{"formula": "TaSSe", "case": "Cl-for-S substitution in a sheet, 1 in 12", "xc": "PET-OMAD-S (machine-learned potential)", "substitution energy E_sub [eV]": -0.36}
{"formula": "niobium aluminum telluride (Nb4AlTe8)", "sg": "F-43m", "case": "(001) face, 16.9 Å film", "xc": "SevenNet-0 (machine-learned potential)", "γ_surf [J/m2]": 0.17}
{"formula": "titanium niobium nitride (Ti4NbN5)", "sg": "Immm", "xc": "PET-OMat-S (machine-learned potential)", "Voigt–Reuss–Hill shear modulus [GPa]": 145.3, "Young's modulus (Voigt–Reuss–Hill average) [GPa]": 371.1, "ν_VRH": 0.277, "longitudinal wave speed cL in a polycrystal [km/s]": 8.908, "isotropic aggregate VS [km/s]": 4.949, "Debye temperature ΘD from the average sound velocity [K]": 763.7}
{"formula": "BaSrTiSnO6", "sg": "F-43m", "xc": "rigid-ion Morse (force field)", "Voigt–Reuss–Hill shear modulus [GPa]": 90.58, "Young's modulus (Voigt–Reuss–Hill average) [GPa]": 228.6, "ω_max(Γ) of the simulation cell [cm-1]": 832.6}
{"formula": "rutile HfO2", "sg": "P42/mnm", "case": "(001) surface, 9.6 Å film", "xc": "vdW-DF-C09", "ionisation energy [eV]": 5.91}
{"formula": "HgIn", "sg": "R-3m", "case": "neutral N interstitial, 32-atom cell", "xc": "PBE", "remark": "doubtful", "DOS near EF (about ±0.4 eV) [states/eV per atom]": 0.398}
{"formula": "Heusler TiFe2Sn", "sg": "Fm-3m", "xc": "PBE", "DOS near EF (about ±0.4 eV) [states/eV per atom]": 0.366}
{"formula": "ThGeSe", "sg": "I4/mmm", "xc": "PBEsol", "remark": "doubtful", "DOS near EF (about ±0.4 eV) [states/eV per atom]": 0.224}
{"formula": "Na4H3F", "sg": "P4/mmm", "xc": "PBE", "a-axis lattice constant [Å]": 3.385, "c [Å]": 9.571, "calculated density [g/cm³]": 1.726, "mean nearest-neighbor separation [Å]": 2.374, "minimum atomic pair distance r_min [Å]": 2.360}
{"formula": "ferroelectric LiTaO3", "sg": "R3c", "case": "(11-20) surface, 10.4 Å film", "xc": "SevenNet-0 (machine-learned potential)", "γ_surf [J/m2]": 1.14}
{"formula": "titanium tantalum niobium carbide (TiTa2NbC4)", "sg": "R3m", "case": "neutral C vacancy (next to 6 Ta), 32-atom cell, from the pure elements", "xc": "PBE", "energy of formation [eV]": 0.50}
{"formula": "ordered Ga0.5Al0.5N(11-20) slab", "sg": "R3m", "case": "9.4 Å film", "xc": "PBEsol", "γ_surf [J/m2]": 2.19}
{"formula": "GeSb2Se2Te2", "sg": "R3m", "case": "In-for-Ge substitution, 1 in 4", "xc": "PET-OMAD-S (machine-learned potential)", "remark": "doubtful: it includes the strain energy of another functional's geometry", "substitution energy E_sub [eV]": -0.48}
{"formula": "θ-Al2O3(100) slab", "sg": "C2/m", "case": "11.6 Å film", "lab value": "bulk Al2O3 (α (sapphire), R-3c): band gap 8.8 eV", "xc": "PBE", "calculated smallest direct gap [eV]": 4.488}
{"formula": "zinc-blende InSb", "sg": "F-43m", "lab value": "volume 33.98 Å³/atom (diffraction)", "xc": "CHGNet 0.3.0 (machine-learned potential)", "volume per atom [Å³ per atom]": 36.7}
{"formula": "anti-Ruddlesden-Popper Sr4Sb2O(100) slab", "sg": "I4/mmm", "case": "4.9 Å film", "xc": "PBEsol", "ionisation energy [eV]": 3.08}